Simulation summary

crystal & space group & system & experiment & theory & result \\
\hline
Cu4SnO4 & P1 & - & - & r²SCAN+rVV10 & ρ 6.46 g/cm^3; E$_{compound}$ − E$_{competing}$ phases 98 meV/atom; cohesive energy (E$_{coh}$) 4.40 eV per atom; density of states at the Fermi level 0.05 per eV per atom \\
aluminum molybdenum oxide (Al$_{2}$MoO$_{6}$) & P-31m, trigonal & - & - & r²SCAN & cell volume per atom 9.3 Å3/atom \\
hafnium manganese aluminum boride (Hf$_{4}$MnAlB$_{4}$) & P-6m2, hexagonal & - & - & r²SCAN & enthalpy of formation -0.68 eV per atom \\
magnesium zirconium nitride (MgZrN$_{2}$) & I4$_{1}$/amd, tetragonal & - & - & r²SCAN & enthalpy of formation -1.61 eV per atom \\
lanthanum tungsten nitride (La$_{2}$WN$_{4}$) & Aea2, orthorhombic & spin polarization neglected & - & r²SCAN & ρ 8.40 g/cm^3; cohesive energy (E$_{coh}$) 6.36 eV per atom \\
B3 silver bromide & - & - & AgBr (Fm-3m): formation enthalpy = -100.37 kJ/mol (298 K) & r²SCAN & enthalpy of formation -0.42 eV per atom \\
SmAgUO5 & Pbca & - & - & r²SCAN & cell volume per atom 14.7 Å3/atom \\
DyMo$_{2}$Fe$_{10}$ intermetallic & Immm, orthorhombic & (101)-oriented surface & - & r²SCAN & surface energy σ 2.32 J m⁻² \\
A15 tantalum & - & - & - & r²SCAN & net spin moment 0.00 μB/atom \\
ruthenium antimonide (RuSb) & P6$_{3}$/mmc, hexagonal & - & RuSb (Pnma): band gap = 0 eV (a metal, no gap) & r²SCAN+rVV10 & calculated band-gap energy 0.00 eV \\
Ag$_{2}$CdGeO$_{4}$ & P2/c, monoclinic & - & - & r²SCAN & enthalpy of formation -1.08 eV per atom \\
yttrium copper arsenide (Y$_{2}$Cu$_{3}$As$_{4}$) & P2$_{1}$/m, monoclinic & - & - & r²SCAN+rVV10 & ρ 6.96 g/cm^3; E$_{compound}$ − E$_{competing}$ phases 80 meV/atom; cohesive energy (E$_{coh}$) 4.47 eV per atom; density of states at the Fermi level 0.12 per eV per atom \\
La3Ag3Al2 & P-62m & - & - & r²SCAN & net spin moment 0.17 μB/atom \\
zinc gold indium oxide (Zn$_{3}$AuInO$_{5}$) & P3m1, trigonal & (11-20)-oriented surface & - & r²SCAN & surface energy σ 1.11 J m⁻² \\
yttrium nickel cobalt oxide (YNiCoO$_{4}$) & P-1, triclinic & - & - & r²SCAN+U & largest atomic magnetic moment 1.63 μB; saturation magnetisation μ_0M_s 0.00 T; FM stabilisation energy against the most favourable competing order -18 meV per magnetic atom \\
Cr$_{2}$Ti$_{3}$SiO$_{10}$ & C2, monoclinic & - & - & r²SCAN+U & maximum altermagnetic spin splitting 0.39 eV; mean altermagnetic spin-splitting energy ⟨ΔE⟩ 0.126 eV; E(lowest non-altermagnetic order) − E(lowest altermagnetic order) 4.3 meV per magnetic atom \\
cobalt carbide (CoC$_{4}$) & Pmmm, orthorhombic & - & - & r²SCAN+rVV10 & calculated band-gap energy 0.00 eV \\
yttrium indium nitride (YIn$_{3}$N$_{4}$) & Cmc2$_{1}$, orthorhombic & - & - & r²SCAN & enthalpy of formation -0.49 eV per atom \\
magnesium vanadium sulfide (MgV$_{2}$S$_{3}$) & R-3c, rhombohedral & - & - & HSE06 & calculated band-gap energy 3.18 eV \\
rubidium neodymium tantalum oxide (RbNdTa$_{2}$O$_{6}$) & P4/mmm, tetragonal & spin polarization neglected & - & r²SCAN & cell volume per atom 13.2 Å3/atom \\
Ge$_{2}$O(BO$_{3}$)$_{2}$ & Cm, monoclinic & - & - & AFQMC on cohesion (with the RPA's size correction) & auxiliary-field QMC cohesive energy E$_{coh}$ 5.69 eV per atom; fraction of the cohesive energy due to electron correlation 32 % \\
nickel iron oxide (Ni$_{6}$FeO$_{7}$) & C2/c, monoclinic & - & - & r²SCAN+U & enthalpy of formation -1.25 eV per atom \\
manganese tin vanadium oxide (MnSnVO$_{6}$) & P312, trigonal & - & - & r²SCAN+U+rVV10 & largest atomic magnetic moment 2.60 μB; saturation magnetisation μ_0M_s 0.51 T; FM stabilisation energy against the most favourable competing order 1 meV per magnetic atom \\
Y4B3 & P-3m1 & - & - & r²SCAN & enthalpy of formation -0.34 eV per atom \\